DFT results

ordered RuGe$_{0.5}$Si$_{0.5}$(001) slab (No. 4), film 14.3 angstroms in thickness by PBE → computed bandgap energy 0.0 eV; vs expt.: bulk RuGe0.5Si0.5 (alloy, P213): band gap 0.2 eV (electrical transport)
GeSi$_2$N$_4$ (No. 11) by HSE06@PBE → computed widest DOS gap near the Fermi level E$_F$ 5.094 eV, computed E$_{LUMO}$ − E$_{HOMO}$ 5.094 eV
IrO$_2$ (iridium oxide) (No. 136), Sb$_{\mathrm{Ir}}$ center, Sb doping level: 25% by LDA (remark: doubtful: the average over energy may be far from the value at the Fermi level itself, and can even change the other way) → electronic DOS in a window of about ±0.4 eV centered on the Fermi energy 0.390 states/eV per atom
ordered In$_{0.75}$Ga$_{0.25}$P (No. 6) by r2SCAN → average volume per atom 24 Å³/atom
fluorite-type SrF$_2$(111) slab, film 16.9 angstroms in thickness by PBEsol+D3(BJ) → electron affinity (EA) 1.4 eV
Sc$_3$AlIn$_2$N$_6$ (scandium aluminum indium nitride) (No. 8) by r2SCAN → a 16.43 angstrom, lattice constant b 3.192 angstrom, lattice constant c 5.522 angstrom, β angle of the conventional unit cell 109.6 degrees
chalcopyrite CuGaSe$_2$ (No. 122), Cd$_{\mathrm{Ga}}$ center, 1 out of 8 by LDA → energy of substitution 0.6 eV
AgGaSeTe (No. 156) by PBE → average volume per atom 24 Å³/atom